DFT results

When TiSi2C3 (P3m1) (under 15 GPa) is calculated with vdW-DF-cx, the calculated bandgap is 0.98 eV.
We ran LDA on GeSi3 (Pmma) (+1% uniaxial strain along [100]) and found that its calculated bandgap is 0.27 eV.
We ran HSE06 on ZrNbSi2As2 (P4mm) and found that its formation enthalpy is -0.78 eV atom⁻¹.
When In2Al5P3Bi4 (R3m) is calculated with vdW-DF3-opt2 (remark: doubtful: it includes the strain energy of another functional's geometry), the formation enthalpy is -0.06 eV atom⁻¹.
We ran r2SCAN on MgTaCu2 (Pmmm) and found that its V/N is 14.9 Å³ per atom.
When CsK2In2I5 (C2/m) is calculated with HSE06 (remark: doubtful: it includes the strain energy of another functional's geometry), the formation energy referenced to the C2/m phases of Cs3In2I5 and K3In2I5 is 3.426 meV/atom.
We ran MS-B86bl on In2Ga2NSb3 (P3m1) (remark: doubtful: it includes the strain energy of another functional's geometry) and found that its formation enthalpy is 0.29 eV atom⁻¹.
We ran PBEsol on CoPdNi2 (R3m) ((0001) in-plane biaxial strain of +2.4%) and found that its N(E) within ~0.2 eV of EF is 1.281 states/eV per atom, its average band velocity magnitude at EF is 2.638 10⁵ m/s, its spin polarization near EF is -71.40 %, its highest spin moment of any atom is 1.859 Bohr magnetons, its E(ε) − E(0) is 16.26 meV/atom and its average of the two in-plane principal stresses (tension taken as positive) is 8.717 GPa.
When Ca2Rh3As (R-3m) ((0001) in-plane biaxial strain of -0.5%) is calculated with PET-OMAD-S (machine-learned potential), the softest optical mode frequency at q = 0 (negative if unstable) is 98.44 cm^-1.
We ran WC on Sc6Al2NO (Fm-3m) and found that its V/N is 16.5 Å³ per atom.
When La3Ag (P4/mmm) is calculated with PET-OMat-S (machine-learned potential), the B0 is 28 GPa.
When GeHgSeTe (P-6m2) is calculated with r2SCAN+rVV10, the N(E) within ~0.2 eV of EF is 0.078 states/eV per atom.
We ran LAK on Mg2Si2PSb3 (C2) (remark: doubtful: it includes the strain energy of another functional's geometry) and found that its formation enthalpy is -0.15 eV atom⁻¹.
We ran PBE0 on ZnHgS2 (P3m1) and found that its calculated minimum vertical band gap is 1.903 eV.
When CaAuNiGe2 (I-4m2) is calculated with r2SCAN, the mass per unit volume is 7.964 g/cm3, the mean NN distance is 2.643 Å, the lattice parameter a is 4.242 Å, the c is 10.22 Å and the ⟨dNN⟩ (Ni site, 4-fold coordination) is 2.492 Å.
We ran LDA on BiSbV2O8 (P2) and found that its V/N is 14.5 Å³ per atom.
We ran HSE06+BSE on KPF6 (R-3) and found that its electron–hole binding energy of the lowest direct excitonic state is 2.905 eV, its optical gap (lowest bright exciton) is 8.146 eV and its refractive index n at 589 nm with electron-hole interaction is 1.424.
We ran HSE06 on β-ZrSi (Cmcm) and found that its V/N is 17.4 Å³ per atom. When it is measured, the volume is 17.49 Å³/atom (diffraction).
We ran HSEsol on In2AlN3 (P-3m1) (+0.8% biaxial strain in the (0001) plane) and found that its calculated minimum vertical band gap is 2.180 eV.
We ran PET-OMat-S (machine-learned potential) on PbCdSe2 (P-4m2) and found that its formation enthalpy is -0.49 eV atom⁻¹.
We ran vdW-DF-C09 on CdSiS3 (R-3) and found that its electron effective mass m* is 0.45 m_0.
We ran MACE-MPA-0 (machine-learned potential) on VTiSi2C4 (P3m1) and found that its softest optical mode frequency at q = 0 (negative if unstable) is 87.42 cm^-1.
We ran HSE06 on MoTaNbAl9 (Fmm2) and found that its N(E) within ~0.4 eV of EF is 0.257 states/eV per atom.
When ZnAsInS4 (Imma) is calculated with r2SCAN, the mass per unit volume is 4.326 g/cm3, the mean NN distance is 2.425 Å, the lattice parameter a is 7.396 Å, the lattice constant b is 7.526 Å, the c is 10.57 Å and the ⟨dNN⟩ (As site, 6-fold coordination) is 2.585 Å.